tetragonal WSi2 in I4/mmm, neutral Si vacancy, 27-atom cell, Si-rich | PBEsol | formation energy: 2.9 eV
PtNi$_3$GeSi in P3m1, Pd$_\text{Pt}$ defect (10-fold site), 16.7% Pd | PBEsol | density of states within about 0.4 eV of the Fermi level: 0.489 states/eV per atom
4H-tin(IV) sulfide, nanosheet, 3 layers | PBE+D2 | ionization potential: 6.7 eV [lab value: SnS2 (P-3m1): ionisation energy = 6.44 eV (single crystal, 300 K, slight surface contamination, possible band bending, XPS)]
2H-gallium(III) phosphide, (11$\bar{2}$0)-oriented surface, 9.7 Å film | PBEsol+D3(BJ) | ionization potential: 5.5 eV [lab value: GaP (F-43m): ionisation energy = 5.86 eV]
NaCl-type silver(I) chloride | PBEsol | formation energy: -0.4 eV per atom [lab value: formation enthalpy = -127.1 kJ/mol (chlorargyrite, 298.15 K)]
Mg2CdZnTe4 in P3m1, In substituting for Zn, 1 in 4 | HSE06 (remark: doubtful) | calculated widest gap near the Fermi level: 1.091 eV | net spin moment of the cell: 0.499 μB | largest spin moment on one atom: 0.137 μB
MgCdSSe in P3m1, (11$\bar{2}$0)-oriented surface, 4.2 Å film | r2SCAN (remark: doubtful: it includes the strain energy of another functional's geometry) | surface energy: 0.4 J/m²
Cs2NaAlCl6 in Fm-3m, No. 225, V_Cs× defect, 30-atom cell | r2SCAN (remark: doubtful: the moment doesn't fit the electron count, so bands are partly filled on this k-mesh) | net spin moment of the cell: 0.801 μB | largest spin moment on one atom: 0.093 μB
TiGa$_3$, slab cut parallel to the (100) plane, about 8 Å thick | PBEsol | lattice constant a: 3.757 Å | lattice constant b: 8.699 Å | mean distance to the nearest neighbour: 2.663 Å | height between the outermost atoms: 5.811 Å
SrCaSn$_2$O$_6$ in Fm$\bar{3}$m | MACE-MPA-0 (machine-learned potential) | volume: 14 Å³ per atom
LaOBiS2, sheet | HSEsol | electron affinity: 4.4 eV
ordered Si$_{0.5}$Ge$_{0.5}$ in R$\bar{3}$m, (11$\bar{2}$0)-oriented surface, 3.9 Å film, hydrogen-capped | PBEsol | ionization potential: 5.0 eV
nickel, (111)-oriented surface, 6.0 Å film | LDA | density of states within about 0.2 eV of the Fermi level: 1.888 states/eV per atom | spin polarisation near the Fermi level: -83.56 % | largest spin moment on one atom: 0.744 μB
tetragonal lead monoxide, nanosheet, 1 layer | HSE06@PBE | ionization potential: 5.4 eV
W$_3$MoS$_4$Te$_3$Se in Pm | r2SCAN+D3(BJ) | mean electron effective mass: 0.55 electron masses
InAlSbAs in Pmn21 | r2SCAN | density: 4.935 g/cm³ | mean distance to the nearest neighbour: 2.569 Å | lattice constant a: 4.303 Å | lattice constant b: 8.713 Å | lattice constant c: 6.075 Å | mean distance from Sb to its 4 nearest neighbours: 2.760 Å
MgZn$_2$O$_3$ in P3m1, Fe$_\text{Zn}$ defect (site 4 of 4), 25% Fe | BLYP | calculated gap between filled and empty levels: 0.000 eV
Lu in P63/mmc, (0001) surface, 16.1 Å film | LDA | work function: 3.6 eV [lab value: Lu (P63/mmc): work function = 3.14 eV (thermionic)]
NiFe in R$\bar{3}$m, (11$\bar{2}$0)-oriented surface, 7.5 Å film | PBE | density of states within about 0.2 eV of the Fermi level: 1.104 states/eV per atom | spin polarisation near the Fermi level: -62.11 % | largest spin moment on one atom: 2.967 μB
nickel(II) selenide in P4/nmm | PBE+D3(BJ) | volume: 17 Å³ per atom [lab value: NiSe (P63/mmc): volume = 15.51 Å³/atom (diffraction)]
TiNbO$_4$ in I$\bar{4}$m2, (100)-oriented surface, 7.8 Å film | PBE | mean distance to the nearest neighbour: 1.888 Å | distance between the film's outermost nuclei: 6.207 Å | shortest distance between two atoms: 1.793 Å
VW2NbS8 in Pmm2, neutral S vacancy (site 4 of 4), 24-atom cell | PBE+D3(BJ) (remark: doubtful) | net spin moment of the cell: 0.000 μB
Sn$_2$GeSeTe$_2$ in P3m1, (11$\bar{2}$0)-oriented surface, 8.7 Å film | r2SCAN | electron affinity: 4.0 eV
In2TeSe in Cm | PBE+D3(BJ) | formation energy: -0.4 eV per atom